compound  space group  case  functional  remark  result  observed
tetragonal AsBr2Cd4Sb  I-4  at the lattice parameters of Cd4SbAsI2  HSE06  -  ⟨dNN⟩ 2.746 Å; Br-site bond length averaged over the 4 nearest neighbours 3.089 Å  -
antifluorite potassium telluride  -  uniaxially strained by +4.5% along [001]  LDA  -  energy relative to the unstrained structure 4.604 meV per atom; longitudinal stress in uniaxial tension (+) or compression (−) 0.924 GPa  -
monoclinic Cd2Rb2S4Sr  C2/m  (001) in-plane biaxial strain of -1%  r2SCAN  -  low-frequency dielectric constant 9  -
rhombohedral Au2CuSn  R3m  -  SG4  -  average DOS within approximately ±0.2 eV of the Fermi level 0.348 states/eV per atom; mean Fermi velocity ⟨vF⟩ 9.687 10⁵ m/s  -
orthorhombic NbNi2Ti3  Fmm2  -  PBEsol  -  average DOS within approximately ±0.2 eV of the Fermi level 1.143 states/eV per atom; arithmetic mean of the Voigt and Reuss shear moduli 38.38 GPa; modulus of elasticity (Hill average) 106.9 GPa; Poisson's ratio (Voigt–Reuss–Hill average) 0.393; polycrystalline P-wave velocity 5.680 km s⁻¹; transverse elastic wave velocity in the polycrystal 2.384 km s⁻¹  -
tetragonal F4LaRb  P4/mmm  -  WC  doubtful  hole effective mass (harmonic mean over directions) 2.790 m₀  -
calcite calcium carbonate  R-3c  biaxially strained by +2.25% in the (10-10) plane, cell otherwise fixed  rSCAN  -  calculated direct gap Eg,dir 5.736 eV  -
triclinic F2INbO4  P1  -  HSE06+D3(BJ)  doubtful  hole effective mass (harmonic mean over directions) 1.235 m₀  -
orthorhombic AgBrCO  Pmn21  -  rVV10  -  softest optical mode frequency at q = 0 (negative if unstable) 32.64 cm⁻¹  -
orthorhombic Cl3FRb2V  Immm  uniaxially strained by +1.6% along [001]  HSE06  not the ground state  lattice parameter along the a axis 4.219 Å; length of lattice vector b 5.094 Å; c-axis length 16.97 Å; ρ_calc 3.163 g/cm³; ⟨dNN⟩ 2.623 Å; smallest first-neighbour distance of fluorine 2.109 Å  -
hexagonal selenium trioxide  P6322  -  PBEsol+D3(BJ)  -  volume 9 Å3/atom  SeO3 (P-421c): volume = 15.32 Å³/atom (diffraction)
rhombohedral Pd5Sn  R32  -  r²SCAN+SOC  -  E_f -0.3 eV atom⁻¹  -